Computed values

Q: What does PBEsol give for Fe3Co2Ni (space group P-3m1)?
A: The average volume per atom is 10.9 Å3/atom.

Q: What does LDA give for MgSnO2 (space group Pmm2) (Pmm2 order with 75% unlike pairs)?
A: The heat of formation is -2.00 eV per atom.

Q: What does PBEsol give for Ti2CoCu (space group P4/mmm)?
A: The D(E) averaged from about 0.2 eV below to about 0.2 eV above E_F is 1.147 states/eV per atom and the mean Fermi speed is 2.748 10⁵ m/s.

Task: estimate the r²SCAN result for YSc2Al3N6 (space group C2/m).
Answer: calculated E_g 1.39 eV

Task: estimate the PBEsol result for BiTh2PTe2 (space group P-4m2, #115).
Answer: D(E) averaged from about 0.2 eV below to about 0.2 eV above E_F 0.429 states/eV per atom

Q: What does HSE06@PBE give for orthorhombic lanthanum orthotantalate?
A: The calculated smallest direct gap is 5.284 eV.

Q: What does PBE give for BNT (space group C2/m, #12) (+2% biaxial strain in the (100) plane, other dimensions held)?
A: The m_e* is 1.66 mₑ.

Q: What does SevenNet-0 (machine-learned potential) give for bcc Fe (space group Im-3m)?
A: The average volume per atom is 11.5 Å3/atom.
In the lab, Fe (Im-3m) shows a volume of 11.73 Å³/atom (diffraction).

Task: estimate the LDA result for delta3-molybdenum mononitride (-3.6% biaxial strain in the (0001) plane).
Answer: D(E) averaged from about 0.4 eV below to about 0.4 eV above E_F 0.464 states/eV per atom

Q: What does LDA give for InScNP (space group P3m1)?
A: The lowest Γ-point phonon frequency excluding acoustic modes (imaginary reported as negative) is 93.02 cm^-1.

Task: estimate the HSE06@PBE result for β-gallium monosulfide (space group P6_3/mmc, #194) (+0.8% biaxial strain in the (0001) plane).
Answer: calculated smallest direct gap 2.319 eV
In experiments on unstrained GaS (hexagonal layered, P63/mmc), the smallest direct gap is 3.1 eV.

Q: What does PBE give for a two-dimensional (2D) nanosheet of FeCuCl4 (+0.5% biaxial strain in its plane)?
A: The work function Φ is 6.34 eV.

Q: What does MACE-MPA-0 (machine-learned potential) give for SiO2 (space group P6222)?
A: The energy per atom referenced to the P1 structure is -27.11 meV per atom.

Q: What does PBE give for Al3As2Sb (space group Imm2, #44) (+2% biaxial strain in the (001) plane)?
A: The strain energy is 6.121 meV per atom and the mean biaxial stress (tension positive) is 1.843 GPa.

Task: estimate the PBE result for Mo3N2 (space group R-3m, #166).
Answer: average volume per atom 11.4 Å3/atom

Task: estimate the GW (G₀W₀@PBE) result for AlCu2ScO4 (space group P-3m1, #164).
Answer: calculated E_g 3.14 eV